Computed values

LiAgMnI₄ (I4̄, tetragonal); r²SCAN+U+rVV10 (remark: without LO-TO splitting); top zone-centre optical mode 305 cm^-1
Sr₂GeTe₂S₂ (P2₁/m, monoclinic); r²SCAN+rVV10 (remark: without LO-TO splitting); top zone-centre optical mode 388 cm^-1
cubic CsLiMoO₄; r²SCAN (remark: has imaginary modes; without LO-TO splitting); top zone-centre optical mode 962 cm^-1; vs measured: highest zone-centre phonon = 925 cm⁻¹ (single crystal, stimulated Raman scattering)
CrTeS (P3m1, trigonal); r²SCAN+rVV10 (remark: without LO-TO splitting); top zone-centre optical mode 348 cm^-1
Sr₂LuRuO₆ (P2₁/c, monoclinic); r²SCAN (remark: without LO-TO splitting); top zone-centre optical mode 765 cm^-1
MnSc₂ZrS₆ (R3, rhombohedral); r²SCAN (remark: without LO-TO splitting); top zone-centre optical mode 353 cm^-1
α-eucryptite (LiAlSiO4) (R3); r²SCAN (remark: without LO-TO splitting); top zone-centre optical mode 1057 cm^-1
Li₂CeN₂ (P3̄m1, trigonal); r²SCAN (remark: without LO-TO splitting); top zone-centre optical mode 539 cm^-1